Sr2MgAl (P4mm, tetragonal); SevenNet-0 (machine-learned potential); atomic volume 35.4 Å^3/atom
α-boron (R-3m, rhombohedral), biaxial ε∥ = +2.4%, (0001) plane; MACE-MPA-0+D3(BJ) (machine-learned potential); atomic volume 7.3 Å^3/atom [measured: unstrained B (R-3m): volume = 7.32 Å³/atom (diffraction)]